Computed values

MACE-MPA-0 (machine-learned potential) predicts that GaInO3 [R3c] has a volume of 11.4 Å³ per atom. When GaInO3 (P63/mmc) is measured, the volume is 11.42 Å³/atom (diffraction).